Computed values

With TPSS, we obtain for ordered Ga0.5Al0.5As (No. 8) a harmonic average of the effective mass of holes over crystal directions of 0.177 m_e.
With LDA, we obtain for ordered In0.4Ga0.6P0.4As0.6 (No. 44) (under an applied pressure of 4 GPa) a harmonic average of the effective mass of holes over crystal directions of 0.101 m_e.
With PET-OMat-S (machine-learned potential), we obtain for WTeO6 (No. 123) an elastic tensor component C44 of 76.53 GPa.
As measured, HfSe2 (P-3m1) has a band gap of 1.1 eV. Calculations on HfSe2 (No. 194) with PBE+D3(BJ) yield a calculated electronic band gap of 0.00 eV.
With PBE, we obtain for CuGe2Sn3O6 (No. 99) a net magnetic moment μ of 0.01 μ_B/atom.
Calculations on IrPtSi2 (P21/m) (+1.5% biaxial strain in the (100) plane, other dimensions held) with RPBE yield a density of states N(E) averaged over approximately EF ± 0.2 eV of 0.139 states/eV per atom.
With PBE+D3(BJ), we obtain for Al2NP (R3m) (+1.5% biaxial strain in the (0001) plane) a volume of 15.2 Å3/atom.
With r²SCAN, we obtain for PbGe (R-3m) a density of states N(E) averaged over approximately EF ± 0.2 eV of 0.428 states/eV per atom.
With revTPSS, we obtain for Ca2TiRuO6 (No. 25) (remark: doubtful) a spin polarization ratio near the Fermi energy of 24.64 % and a maximum site-projected spin moment of 0.493 μB.
When LaNbO4 (C2/c) at ambient pressure is measured, the volume is 13.85 Å³/atom (diffraction). Calculations on LaNbO4 (I41/a) (at 6 GPa) with PBE yield a volume of 13.7 Å3/atom.
Calculations on Mg3Sn2O5 (No. 71) with PBE yield a ΔHf of -1.98 eV/atom.
Calculations on NiAs-type NiBi (uniaxially strained by +2% along [0001], zero transverse strain) with r²SCAN yield a density of states N(E) averaged over approximately EF ± 0.2 eV of 0.620 states/eV per atom, a mean Fermi speed of 6.428 10⁵ m/s, an energy relative to the unstrained structure of 3.170 meV/atom and an applied uniaxial stress (σ > 0 for tension) of 2.603 GPa.
With LDA, we obtain for ordered BiSbSe1.5S0.5Te (No. 8) an energy relative to the ordered Pm structure of -1.198 meV/atom.
With LDA, we obtain for YSc2In2N5 (No. 160) ((0001) in-plane biaxial strain of +1.6%) a harmonic average of the effective mass of holes over crystal directions of 0.574 m_e, an energy relative to the unstrained structure of 7.898 meV/atom and a half-trace of the in-plane stress tensor (compression negative) of 6.620 GPa.
Calculations on a two-dimensional (2D) nanosheet of FeOCl with PBEsol (remark: not the ground state) yield a ⟨dNN⟩ of 2.037 Å, a z_max − z_min of the atomic positions of 5.098 Å, a lattice parameter a of 3.216 Å, a lattice parameter b of 3.723 Å and an average of the 4 shortest interatomic distances from the Fe site of 2.013 Å.
With SCAN, we obtain for ordered BaZr0.5Hf0.5O3 (No. 225) (using the Ba2ZrTiO6 cell parameters) a calculated electronic band gap of 4.04 eV.
With PBE, we obtain for W3MoO12 (P4mm) (-1.6% biaxial strain in the (001) plane) a half-trace of the in-plane stress tensor (compression negative) of -6.111 GPa.
With PBE, we obtain for ordered W0.5Mo0.5O3 (No. 123) a volume of 14.0 Å3/atom.
With Stillinger-Weber (force field), we obtain for ordered Cd0.5Zn0.5Se (No. 156) (under an applied pressure of 4 GPa) a volume of 23.6 Å3/atom.
Measurements on PbSnO3 (Fd-3m) at ambient pressure find a band gap of 2.8 eV (powder, UV-vis diffuse reflectance). Calculations on PbSnO3 (No. 99) (under an applied pressure of 4 GPa) with PBEsol yield a calculated electronic band gap of 1.57 eV.
With PBEsol, we obtain for ZrTa2 (No. 227) a D_calc of 12.75 g/cm3, a ⟨dNN⟩ of 2.911 Å, a lattice parameter a of 7.786 Å and an average of the 16 shortest interatomic distances from the Zr site of 3.264 Å.
With PBEsol, we obtain for HfNb3O8 (Pmmm) a volume of 11.9 Å3/atom.
Calculations on AgInI2 (I4/mcm) (-1% biaxial strain in the (110) plane) with r²SCAN yield an energy relative to the unstrained structure of 0.820 meV/atom and a half-trace of the in-plane stress tensor (compression negative) of -0.368 GPa.
With SevenNet-0+D3(BJ) (machine-learned potential), we obtain for Pb2SnTiO6 (No. 225) (under an applied pressure of 3 GPa) a volume of 12.8 Å3/atom.
Calculations on Y4MnCuTi2O12 (No. 2) ((001) in-plane biaxial strain of -1.5%) with MACE-MPA-0 (machine-learned potential) yield an energy relative to the unstrained structure of 4.281 meV/atom and a half-trace of the in-plane stress tensor (compression negative) of -3.867 GPa.
Calculations on ordered Zr0.5Ti1.5VN3 (No. 25) (+1.6% (001) biaxial strain, out-of-plane dimension fixed) with PET-MAD-S 1.6 (machine-learned potential) yield an energy relative to the unstrained structure of 9.022 meV/atom and a half-trace of the in-plane stress tensor (compression negative) of 9.008 GPa.
Calculations on HfZr2TaSe8 (No. 10) with PBE+D3(BJ) yield a minimum distance from Se to its nearest neighbors of 2.613 Å and a longest Se–neighbour distance in the first coordination sphere of 2.677 Å.
Calculations on InLiO (No. 123) ((001) in-plane biaxial strain of +1.5%) with r²SCAN (remark: without LO-TO splitting) yield a highest optical phonon frequency at Γ of 374 1/cm.
With PBE, we obtain for YCrIr3B (No. 191) a volume of 15.3 Å3/atom.
With SevenNet-0 (machine-learned potential), we obtain for ZrS2 (Fd-3m) a lowest zone-center optical phonon frequency (negative if imaginary) of 49.43 1/cm.
Calculations on GeSi2O6 (C2) (-0.75% biaxial strain in the (001) plane) with PBE yield an energy relative to the unstrained structure of 0.581 meV/atom and a half-trace of the in-plane stress tensor (compression negative) of -0.578 GPa.
With PBEsol, we obtain for delta′-NbN (P63/mmc) (+2.4% biaxial strain in the (0001) plane) a strain component in the direction normal to (0001) of -1.298 %.